zinc-blende cadmium sulphide (F-43m, No. 216) by BEEF-vdW → unit-cell parameter a 5.967 angstrom; vs experimental value: a = 5.832 Å (X-ray diffraction)
Co3Al2Si3O12 (Ia-3d) by LDA → unit-cell parameter a 11.287 angstrom; vs experimental value: a = 11.459 Å (diffraction)
Heusler Pd2ZrAl (Fm-3m) by r2SCAN → unit-cell parameter a 6.423 angstrom; vs experimental value: a = 6.406 Å (polycrystal, powder XRD)
PdCrO2 (R-3m) by BLYP → unit-cell parameter a 2.985 angstrom, c 18.476 angstrom; vs experimental value: a = 2.923, c = 18.093 Å (delafossite, 300 K, hexagonal setting, synchrotron X-ray powder diffraction)
orthorhombic Sn$_{3}$HgCs$_{2}$S$_{8}$ (P2$_{1}$2$_{1}$2$_{1}$, No. 19) by r2SCAN → unit-cell parameter a 7.783 angstrom, unit-cell parameter b 12.757 angstrom, c 18.103 angstrom; vs experimental value: a = 7.667, b = 12.341, c = 17.901 Å (293 K, diffraction, on the paper's own axes)
tetragonal lead monoxide (P4/nmm, No. 129) by PBE+D3 → unit-cell parameter a 4.035 angstrom, c 4.994 angstrom; vs experimental value: a = 3.97 Å (tP4)
cubic V$_{2}$CuS$_{4}$ (Fd-3m, No. 227) by HSEsol → unit-cell parameter a 9.803 angstrom; vs experimental value: a = 9.824 Å (spinel)
rhombohedral lithium nitrate (R-3c, No. 167) by BLYP → unit-cell parameter a 4.794 angstrom, c 15.641 angstrom; vs experimental value: a = 4.692, c = 15.22 Å
monoclinic disodium octaborate (P2$_{1}$/c, No. 14) by PBE+D3 → unit-cell parameter a 8.429 angstrom, unit-cell parameter b 17.875 angstrom, c 6.542 angstrom, β 96.07 °
tetragonal neodymium ditelluride (P4/nmm, No. 129) by revTPSS → unit-cell parameter a 4.465 angstrom, c 9.112 angstrom; vs experimental value: a = 4.377, c = 9.06 Å (Cu2Sb type)
K2S (Fm-3m) by PBE → unit-cell parameter a 7.458 angstrom; vs experimental value: a = 7.391 Å (antifluorite)
monoclinic lanthanum orthophosphate (P2$_{1}$/c, No. 14) by rev-vdW-DF2 → unit-cell parameter a 6.511 angstrom, unit-cell parameter b 7.091 angstrom, c 8.296 angstrom, β 126.49 °; vs experimental value: a = 6.839, b = 7.075, c = 6.508 Å (monazite, P21/n setting, powder XRD, on the paper's own axes)
NbSbO4 (Pna21) by revPBE+D3 → unit-cell parameter a 5.574 angstrom, unit-cell parameter b 4.911 angstrom, c 11.847 angstrom; vs experimental value: a = 5.557, b = 4.932, c = 11.795 Å (diffraction, on the paper's own axes)
KZn₄B₃O₉ (P2/c) by revPBE+D3 → unit-cell parameter a 6.896 angstrom, unit-cell parameter b 5.025 angstrom, c 12.542 angstrom, β 92.22 °
tetragonal Mn2B (I4/mcm) by vdW-DF3-opt2 → unit-cell parameter a 5.036 angstrom, c 4.104 angstrom; vs experimental value: a = 5.148, c = 4.208 Å (CuAl2 type, X-ray diffraction)
perovskite potassium magnesium trifluoride by PBE → unit-cell parameter a 4.054 angstrom; vs experimental value: a = 3.986 Å (cubic perovskite)
hemimorphite (Zn$_{4}$Si$_{2}$O$_{7}$(OH)$_{2}$·H$_{2}$O) by vdW-DF-cx → unit-cell parameter a 8.456 angstrom, unit-cell parameter b 10.749 angstrom, c 5.093 angstrom; vs experimental value: a = 8.37, b = 10.722, c = 5.118 Å (orthorhombic hemimorphite, single crystal, single-crystal X-ray diffraction, on the paper's own axes)
orthorhombic cadmium antimonide (Pbca, No. 61) by optB86b-vdW → unit-cell parameter a 6.530 angstrom, unit-cell parameter b 8.324 angstrom, c 8.599 angstrom; vs experimental value: a = 6.471, b = 8.253, c = 8.526 Å (diffraction, on the paper's own axes)
hexagonal praseodymium sesquioxide by BEEF-vdW → unit-cell parameter a 3.909 angstrom, c 6.181 angstrom; vs experimental value: a = 3.86, c = 6.018 Å (La2O3 type)
hexagonal caesium arsenide (P6$_{3}$cm, No. 185) by PBE+D3 → unit-cell parameter a 10.776 angstrom, c 11.173 angstrom; vs experimental value: a = 10.783, c = 11.147 Å (single crystal, 293 K, single-crystal X-ray diffraction)
monoclinic europium(III) tungstate (C2/c, No. 15) by HSEsol → unit-cell parameter a 7.639 angstrom, unit-cell parameter b 11.298 angstrom, c 11.364 angstrom, β 109.12 °
FeB-type titanium monosilicide (Pnma, No. 62) by vdW-DF-cx → unit-cell parameter a 6.487 angstrom, unit-cell parameter b 3.625 angstrom, c 4.980 angstrom; vs experimental value: a = 6.55, b = 3.64, c = 4.99 Å (published cell of synthetic TiSi, on the paper's own axes)
monoclinic Hg$_{3}$Tl$_{2}$Se$_{4}$ (C2/c, No. 15) by BEEF-vdW → unit-cell parameter a 12.771 angstrom, unit-cell parameter b 7.060 angstrom, c 14.491 angstrom, β 113.24 °
hexagonal bismuth telluride chloride (P6$_{3}$mc, No. 186) by HSEsol → unit-cell parameter a 4.230 angstrom, c 12.747 angstrom; vs experimental value: a = 4.245, c = 12.399 Å (hexagonal layered low-pressure phase, single crystal, single-crystal XRD)
Cs2Ag2TiS4 (P42/mcm) by rVV10 → unit-cell parameter a 6.076 angstrom, c 13.630 angstrom; vs experimental value: a = 6.024, c = 13.566 Å (153 K, X-ray diffraction)
phase II cesium nitrate by HSE06+D3 → unit-cell parameter a 10.851 angstrom, c 7.684 angstrom; vs experimental value: a = 10.902, c = 7.74 Å (diffraction)
orthorhombic diantimony tetroxide (Pna2$_{1}$, No. 33) by rev-vdW-DF2 → unit-cell parameter a 5.506 angstrom, unit-cell parameter b 4.869 angstrom, c 11.877 angstrom; vs experimental value: a = 5.436, b = 4.81, c = 11.76 Å (diffraction, on the paper's own axes)
half-Heusler NiYSb by BEEF-vdW → unit-cell parameter a 6.395 angstrom; vs experimental value: a = 6.312 Å (diffraction)
Pd3Si (Pnma) by vdW-DF3-opt2 → unit-cell parameter a 5.773 angstrom, unit-cell parameter b 7.584 angstrom, c 5.308 angstrom; vs experimental value: a = 5.735, b = 7.555, c = 5.26 Å (diffraction, on the paper's own axes)
Ta3N5 (Cmcm) by r²SCAN+D4 → unit-cell parameter a 3.866 angstrom, unit-cell parameter b 10.244 angstrom, c 10.278 angstrom; vs experimental value: a = 3.886, b = 10.212, c = 10.262 Å (diffraction, on the paper's own axes)
goslarite (ZnSO$_{4}$·7H$_{2}$O) by B3LYP → unit-cell parameter a 6.829 angstrom, unit-cell parameter b 12.048 angstrom, c 12.261 angstrom
zero-dimensional perovskite Cs4PbBr6 (R-3c) by AM05 → unit-cell parameter a 13.945 angstrom, c 17.405 angstrom; vs experimental value: a = 13.73, c = 17.32 Å (trigonal, hexagonal setting, powder X-ray diffraction)